DFT results

Calculations on Sn3GeSi3 in Cm, #8 (+2.25% shear strain between [001] and [010]) with PET-OMAD-S (machine-learned potential) yield a strain energy of 1.233 meV atom⁻¹ and a shear component of the stress tensor of 0.690 GPa.
Calculations on Fe5Co2Pt2Ni in P4/mmm (+2% uniaxial strain along [110], other dimensions held) with DFT-PBEsol (remark: doubtful) yield a strain energy of 4.272 meV atom⁻¹.
With SCAN, we obtain for Cu3SnO4 in P2/m, #10 (at 1.5 GPa) a net spin moment of 0.13 μB/atom.
Calculations on Al7Ag in R-3m, #166 with PET-OMat-S (machine-learned potential) (remark: without LO-TO splitting) yield a maximum zone-center phonon frequency (no LO-TO splitting) of 313 1/cm.
With GFN1-xTB (tight binding), we obtain for Ga2PAs in P-4m2 a G_H of 29.51 GPa, a VRH Young's modulus of 76.62 GPa, a C11 of 107.0 GPa, a C12 of 34.95 GPa, a C13 of 48.07 GPa and a C33 of 93.16 GPa.
Calculations on AlZr6SiC4 in P-6m2, #187 with AM05 yield an electronic DOS in a window of about ±0.4 eV centered on the Fermi energy of 0.293 states/eV per atom.
Calculations on Sn2SSe2Te in P3m1, #156 with r2SCAN+D3(BJ)-ATM+SOC yield an electronic DOS in a window of about ±0.2 eV centered on the Fermi energy of 0.443 states/eV per atom.
Calculations on Mo2ZrN3 in P6_322, #182 (+1.2% biaxial strain in the (11-20) plane) with DFT (LDA) yield an electronic DOS in a window of about ±0.4 eV centered on the Fermi energy of 0.402 states/eV per atom, a strain energy of 5.357 meV atom⁻¹ and a direction-averaged in-plane stress σ_ip (positive for tension) of 7.086 GPa.
With DFT (LDA), we obtain for MoWS2Te2 in P-6m2, #187 a formation energy from the elements of -0.49 eV atom⁻¹.
With SevenNet-0 (machine-learned potential), we obtain for NiPtSi2 in Pmn2_1, #31 (+1.12% shear strain between [010] and [100]) a strain energy of 0.253 meV atom⁻¹ and a shear component of the stress tensor of 0.525 GPa.
With SevenNet-l3i5 (machine-learned potential), we obtain for Ni4CoSi10 in I4/mmm, #139 (-1% uniaxial strain along [100]) a strain energy of 0.287 meV atom⁻¹ and a uniaxial stress σ (positive in tension) of -0.690 GPa.
With DFT-PBE, we obtain for M'-yttrium tantalate in P2/c, #13 (at 2.5 GPa) a calculated E_g (direct) of 4.401 eV. In experiments on YTaO4 (C2/c) at ambient pressure, the band gap is 5.0 eV (transmittance).